DFT results

barium metaniobate in C2/m, -1.6% [001] uniaxial strain; GW (G0W0 from r2SCAN); calculated band gap: 5.45 eV; vs expt.: unstrained BaNb2O6 (C2221): band gap 3.84 eV (powder, diffuse reflectance)
BaGa2Ge2 in I4/mmm; DFT-HSE06; calculated band gap: 0.00 eV
Be2N3P in Cmc21, -0.75% [001] uniaxial strain; DFT (LDA); calculated band gap: 5.10 eV
ordered Al0.8Ga0.2N in Immm; DD-PBE0; calculated band gap: 4.89 eV
SiSn in Fmmm, +1.6% biaxial strain in the (010) plane, other dimensions held; DFT-HSE06; calculated band gap: 0.00 eV
Se3SiZn in R-3; DFT-PBEsol; calculated band gap: 0.79 eV
ZrRuTe in F-43m, +1.6% uniaxial strain along [111]; DSH; calculated band gap: 1.43 eV
AgPt2Zr in P4/mmm; rev-vdW-DF2; calculated band gap: 0.00 eV
GaPS2Sc4 in P2/m; HISS+SOC; calculated band gap: 0.00 eV
CrO8Sn2Ti in Immm; DFT-HSE06; calculated band gap: 1.96 eV
ordered Sr0.75Ca0.25Br2 in I4/mmm; DFT-PBEsol; calculated band gap: 4.01 eV
NbAuAl in P63/mmc; r2SCAN-L; calculated band gap: 0.00 eV
AlNbRu in Cmcm, keeping the ZrRuAl lattice; vdW-DF2; calculated band gap: 0.00 eV
ordered Mg0.5Zn0.5Se in P3m1; DFT-PBEsol; calculated band gap: 1.57 eV
HgTeS2 in C2/m; RS-DDH; calculated band gap: 0.96 eV
Ge2NbW2Zr in P4mm, keeping the ZrNbV2Ge2 lattice; r2SCAN+SOC; calculated band gap: 0.00 eV